Task: estimate the revPBE result for L12 Fe3Pt (Pm-3m, No. 221).
Answer: highest spin magnetic moment among all atomic sites 2.778 Bohr magnetons
As measured, it has an ordered moment of 2.7 μB (Cu3Au type, for Fe, 4.2 K, atomically ordered).

Task: estimate the SevenNet-0+D3(BJ) (machine-learned potential) result for Au2BrF (I41md) (remark: doubtful: it relaxed to a cell whose proportions differ from the given one's by over 8%).
Answer: Hill shear modulus 7.43 GPa, isotropic Young's modulus in the Voigt–Reuss–Hill (VRH) scheme 20.61 GPa, elastic tensor component C11 37.60 GPa, elastic tensor component C12 18.35 GPa, elastic tensor component C13 27.24 GPa and elastic tensor component C33 75.06 GPa

Q: What does vdW-DF give for HfZrTi2Si4 (Pmmm) (at 5 GPa)?
A: The calculated energy gap is 0.0 eV.

Task: estimate the PBE result for CuMg4P3 (P-6m2) (at 1 GPa).
Answer: calculated energy gap 0.0 eV

Q: What does rev-vdW-DF2 give for MoWTe4 (C2/m, No. 12) (+2.4% uniaxial deformation along [010])?
A: The d_max from W to its first coordination shell is 2.748 Å and the avg. transverse strain εT is -0.511 %.

Task: estimate the PBEsol result for MnCoAl2 (P4/mmm).
Answer: formation energy per atom -0.4 eV atom⁻¹

Q: What does PBE give for rutile SnO2 (P42/mnm) (started as Imma)?
A: The B0 is 172 GPa.
As measured, SnO2 (P42/mnm) has a bulk modulus of 212.3 GPa (single crystal, 298 K, ultrasonic pulse superposition).

Task: estimate the PBEsol result for SnSiO4 (P2) (on the lattice of TiSiO4).
Answer: average nearest-neighbor distance 1.717 Å and mean bond length between the Sn site and its 4 nearest neighbours 1.940 Å

Task: estimate the r²SCAN result for tantalum nitride (P63/mmc, No. 194).
Answer: density ρ 14.99 g/cm^3, average nearest-neighbor distance 2.235 Å, unit-cell edge length a 2.907 Å, cell length c 5.901 Å and mean bond length between the Ta site and its 6 nearest neighbours 2.235 Å
In the lab, TaN (P63/mmc) shows a = 3.048, c = 4.918 Å (diffraction). In the lab, TaN (ε, hexagonal, P-62m) shows a density of 14.3 g/cm³.

Q: What does PBEsol give for CuInO3 (R3m, No. 160) (-2.4% axial strain along [0001] at fixed cross-section)?
A: The average nearest-neighbor distance is 1.919 Å, the shortest In nearest-neighbour distance is 2.139 Å and the d_max from In to its first coordination shell is 2.207 Å.

Q: What does vdW-DF-cx give for GeSi4C (P3m1)?
A: The volume is 18 Å³ per atom.

Q: What does GW (G₀W₀@PBE) give for Zn2SSe (P3m1, No. 156) ((0001) biaxial strain, ε = +1%)?
A: The calculated energy gap is 2.4 eV.

Task: estimate the RPBE result for wurtzite GaP (P63mc).
Answer: B0 71 GPa
Experimentally, GaP (F-43m) has a bulk modulus of 89.8 GPa (adiabatic, ultrasonic).

Task: estimate the SevenNet-0+D3(BJ) (machine-learned potential) result for NaYOS (Pmm2, No. 25).
Answer: B0 44 GPa

Q: What does WC give for ZrNbN2 (I41/amd)?
A: The D(EF) is 0.426 states/eV per atom.

Task: estimate the GLLB-SC result for SrGe6N8 (Imm2, No. 44).
Answer: electron effective mass 0.72 m₀